Calculated properties

Formula & Space group & System & Functional & Remark & Result & observed \\
\hline
monoclinic HfZr$_{7}$C$_{6}$N$_{2}$ & C2/m & - & DFT-r2SCAN & - & mean nearest-neighbour (NN) distance of nitrogen for a coordination number of 6 2.340 angstrom; mean nearest-neighbour (NN) distance of carbon for a coordination number of 6 2.336 angstrom & - \\
monoclinic CuAl$_{6}$ & C2/m & (100) facet, 13.3 Å film & DFT-PBE & doubtful & average DOS within approximately ±0.2 eV of the Fermi level 0.415 states/eV per atom & - \\
orthorhombic SnSiO$_{4}$ & Pmmm & - & PBEsol+D3(BJ) & - & volume 10.2 Å³ per atom & - \\
Janus SnSSe & P3m1 & - & HSE06@PBE & - & computed bandgap energy 1.40 eV & SnSSe (alloy, P-3m1): band gap 1.59 eV (nanostructure, diffuse reflectance) \\
Rb2SnO2 & P212121 & neutral Rb vacancy (4-fold site), 40-atom cell & PBE+D3(BJ) & - & computed largest eigenvalue gap in the neighborhood of the Fermi level 2.312 eV; computed energy separation between the highest filled and lowest empty states 0.000 eV & - \\
trigonal Cs$_{2}$PdC$_{2}$ & P$\bar{3}$m1 & (11$\bar{2}$0) facet, 5.8 Å film & DFT-HSE06 & - & computed bandgap energy 1.24 eV & - \\
Mg5Se2Te3 & C2/m & In substituting for Mg (site 3 of 3), 1 in 15 & DFT (LDA) & - & substitution energy 1.66 eV & - \\
orthorhombic TiNiGe & Pnma & (100) facet, 6.1 Å film & DFT-PBE & - & WF 2.85 eV & - \\
cubic BaZrO$_{3}$ & - & - & DFT-PBE & - & longitudinal acoustic velocity (polycrystalline average) 6.726 km s⁻¹; v$_{t}$ (polycrystal) 3.917 km s⁻¹; Debye temperature from elastic constants 522.3 K & Debye temperature 544 K (from elastic constants, ultrasonic pulse echo) \\
wurtzite CdTe & P63mc & (10-10) surface, 4.0 Å film & HSE06@PBE & - & computed bandgap energy 2.37 eV & CdTe (P63mc): band gap 1.47 eV (film, UV-Vis absorption) \\
monoclinic Cd$_{4}$Zn$_{3}$HgSe$_{8}$ & Cm & - & DFT-HSE06 & doubtful: it includes the strain energy of another functional's geometry & ΔE$_{mix}$ vs. Pmn21 CdHgSe$_{2}$ and Pmn21 CdZnSe$_{2}$ 3.035 meV per atom & - \\
orthorhombic Si$_{2}$CGe & Pmn2$_{1}$ & (100) facet, 10.0 Å film & DFT-r2SCAN & - & electron affinity 4.52 eV & - \\
orthorhombic TiO$_{2}$ & Pnma & (001) facet, 4.5 Å film & DFT-PBEsol & - & average nearest-neighbor distance 1.851 angstrom; z$_{max}$ − z$_{min}$ of the slab's atomic positions 3.239 angstrom; shortest interatomic distance 1.803 angstrom & - \\
Ga5AsSb4 & Cm & - & PET-OMat-S (machine-learned potential) & - & Debye temperature from elastic constants 255.8 K & - \\
GeTe & Ibam & - & rev-vdW-DF2 & - & ΔH$_{f}$ 0.08 eV atom⁻¹ & GeTe (R3m): formation enthalpy -7.8 kcal/mol (298 K) \\
B2 NiAl & - & (110) facet, 18.4 Å film & EAM (force field) & - & E$_{surf}$ 1.89 J/m2 & - \\
Ba3TiNb2O9 & P-3m1 & - & SevenNet-l3i5 (machine-learned potential) & - & ΔH$_{f}$ -2.88 eV atom⁻¹ & - \\
monoclinic WMoO$_{4}$ & Cm & - & r2SCAN+D3(BJ) & doubtful & m$_{e}$* 0.63 m0 & - \\
polar orthorhombic HfO$_{2}$ & Pca2$_{1}$ & (100) facet, 5.2 Å film & DFT-r2SCAN & - & ionization energy 7.72 eV & - \\
tetragonal Ag$_{2}$InGaSe$_{4}$ & I$\bar{4}$ & (100) facet, 15.0 Å film & DFT-r2SCAN & - & average nearest-neighbor distance 2.468 angstrom; z$_{max}$ − z$_{min}$ of the slab's atomic positions 15.53 angstrom; shortest interatomic distance 2.276 angstrom & - \\
Cd5S2Se2Te & Imm2 & - & DFT-PBEsol & - & VRH shear modulus G 15.92 GPa; VRH-averaged elastic modulus E 43.40 GPa; Poisson's ratio (Voigt–Reuss–Hill average) 0.363; longitudinal acoustic velocity (polycrystalline average) 3.688 km s⁻¹; v$_{t}$ (polycrystal) 1.711 km s⁻¹ & - \\
rhombohedral Ge$_{3}$Si$_{3}$N$_{8}$ & R3 & - & DFT (LDA) & - & computed largest eigenvalue gap in the neighborhood of the Fermi level 2.925 eV; computed energy separation between the highest filled and lowest empty states 2.925 eV & - \\
ThAgPO & - & (100)-oriented film, about 8 Å thick (on the ordered crystal's own axes), with Hf for the outermost Th & r2SCAN+SOC & - & ionization energy 4.06 eV & - \\
orthorhombic Hf$_{3}$ZrCN & Amm2 & (010) facet, 15.1 Å film & DFT-PBE & doubtful: it includes the strain energy of another functional's geometry & E$_{surf}$ 2.19 J/m2 & - \\